MEAM (force field) gives FeCoNi [Imm2] (+2% biaxial strain in the (001) plane) a volume of 11.6 Å³/atom. As measured, unstrained PtSn4 (Ccce) has a volume of 23.39 Å³/atom (diffraction). GGA-PBEsol predicts that PtSn₄ [Ccce] (+2% biaxial strain parallel to (001)) has a volume of 24.0 Å³/atom. In experiments on KCdF3 (Pnma), the volume is 16.13 Å³/atom (diffraction). SevenNet-l3i5+D3(BJ) (machine-learned potential) gives cubic KCdF3 [Pm-3m] a volume of 17.5 Å³/atom. PBE+D3(BJ) gives W2Mo2Se7Te [P3m1] a volume of 20.3 Å³/atom. GGA-PBEsol gives HfTaNb₂N₄ [P2/m] (pressure: 2.5 GPa) a volume of 10.7 Å³/atom. In experiments on HfN (Fm-3m), the volume is 11.53 Å³/atom (diffraction). RPBE gives B1 HfN a volume of 11.9 Å³/atom. vdW-DF-cx gives WCrO₆ [P4/mmm] (pressure: 3 GPa) (remark: doubtful) a volume of 12.6 Å³/atom. GFN1-xTB (tight binding) gives Ga₅P₂As₃ [I4̄m2] a volume of 23.4 Å³/atom.